Computed values

DFT-r2SCAN gives CoIrRuNb (Pmmm) (-0.8% (001) biaxial strain) a volume of 13.6 Å³ per atom.

DFT-PBEsol predicts that thortveitite-type Sc2Ge2O7 has a volume of 12.4 Å³ per atom.

r2SCAN+rVV10 predicts that ZrSc2CaO6 (R-3) has a volume of 13.9 Å³ per atom.

PET-OMAD-S (machine-learned potential) predicts that Au2SrTe2 (I4/mmm) has a volume of 25.9 Å³ per atom.

DFT-r2SCAN predicts that RhLiS2 (P-3m1) has a volume of 15.7 Å³ per atom.

optB86b-vdW predicts that AlNbTiC (P-3m1) has a volume of 14.3 Å³ per atom.

CHGNet 0.3.0 (machine-learned potential) gives B20 MnGe (at 5 GPa) a volume of 12.7 Å³ per atom.

DFT (LDA) gives Al2CoRu (Fm-3m) a volume of 12.0 Å³ per atom.

DFT-r2SCAN gives PtLaSb (P6_3mc) a volume of 25.5 Å³ per atom.

SevenNet-l3i5 (machine-learned potential) predicts that Zn3Co6Mo2Cr (Cmmm) has a volume of 12.2 Å³ per atom.

SG4 predicts that Cd6Se3TeS2 (P31m) has a volume of 27.9 Å³ per atom.

TM gives CuAl (P6/mmm) (+1.2% [1-100] uniaxial strain) a volume of 14.7 Å³ per atom. As measured, unstrained CuAl (C2/m) has a volume of 14.03 Å³/atom (diffraction).

GAM gives InGa5P3Sb3 (P3m1) a volume of 27.0 Å³ per atom.

DFT-PBEsol predicts that tetragonal BaO2 has a volume of 16.0 Å³ per atom. Experiment gives BaO2 (I4/mmm) a volume of 16.33 Å³/atom (diffraction).

DFT-r2SCAN predicts that InAl3GaBAs6 (Cm) has a volume of 22.1 Å³ per atom.

PET-MAD-S 1.6 (machine-learned potential) predicts that V2Sn (I4/mmm) has a volume of 15.8 Å³ per atom.

DFT-PBEsol predicts that W2Pd2TiHf (Imm2) (+2.25% [010] uniaxial strain) has a volume of 16.9 Å³ per atom.

DFT (LDA) predicts that Ca3Si5 (P-62m) has a volume of 20.8 Å³ per atom.

DFT-PBEsol gives Cu5Pt (P2/m) a volume of 12.0 Å³ per atom.

DFT-PBEsol predicts that SnCd2Zn3Te6 (P3m1) has a volume of 32.3 Å³ per atom.

DFT-r2SCAN predicts that RhLaAsF (P4/nmm) has a volume of 17.8 Å³ per atom.

PET-MAD-S 1.6 (machine-learned potential) gives Mg2SrH6 (P-31m) a volume of 13.0 Å³ per atom.

PET-MAD-S 1.6+D3(BJ) (machine-learned potential) gives Li2CsF3 (I4/mmm) a volume of 13.2 Å³ per atom.

rMS-RPBEl predicts that Sc3O4Br (P4/mmm) has a volume of 15.2 Å³ per atom.